rVV10 gives C₂N₄O₄S₃ [C2/c, #15] a formation energy per atom of 0.1 eV/atom.
DFT-PBEsol gives Ag₄Hf₂SSe₅ [Pm, #6] a formation energy per atom of -0.7 eV/atom.
vdW-DF2 predicts that CaCoRhSiSn [Imm2, #44] has a formation energy per atom of -0.5 eV/atom.
DFT-r2SCAN predicts that Cu₅Lu [F4̄3m, #216] has a formation energy per atom of -0.2 eV/atom. Experiment gives it a formation enthalpy of -113 kJ/mol (give or take 0.02, by direct synthesis calorimetry).
DFT-HSE06 gives Ta2Nb2Ni5 [Immm] a formation energy per atom of 0.0 eV/atom.
DFT-PBEsol gives CoHfIrZr [F4̄3m, #216] (remark: not the ground state) a formation energy per atom of -0.6 eV/atom.
rev-vdW-DF2 predicts that Ta2MoS4Se2 [P3m1] has a formation energy per atom of -1.0 eV/atom.
LAK gives Au6InGe [I4/mmm] (remark: doubtful: it includes the strain energy of another functional's geometry) a formation energy per atom of 0.1 eV/atom.
RPA@r2SCAN predicts that Co₄Sc₃Ta [P4/mmm, #123] has a formation energy per atom of -0.2 eV/atom.
DFT-PBEsol predicts that AlIn₃Sn₄ [Cmmm, #65] has a formation energy per atom of 0.0 eV/atom.
DFT (LDA) gives BaCd3O4 [Cmmm] (remark: doubtful: it includes the strain energy of another functional's geometry) a formation energy per atom of -1.6 eV/atom.
DFT-r2SCAN predicts that O₂Se₂Sr₂Zr [I4/mmm, #139] has a formation energy per atom of -2.8 eV/atom.
mBEEF predicts that GdOPPt [P4/nmm, #129] (remark: doubtful: it includes the strain energy of another functional's geometry) has a formation energy per atom of -2.0 eV/atom.
DFT (LDA) predicts that Ni₂Sb₂Zr [I4/mmm, #139] has a formation energy per atom of -0.3 eV/atom.
DFT-PBEsol gives Ag₉NiTa₂ [P4/mmm, #123] a formation energy per atom of 0.5 eV/atom.
DFT-PBEsol predicts that Sc2SnN [P63/mmc] has a formation energy per atom of -1.4 eV/atom.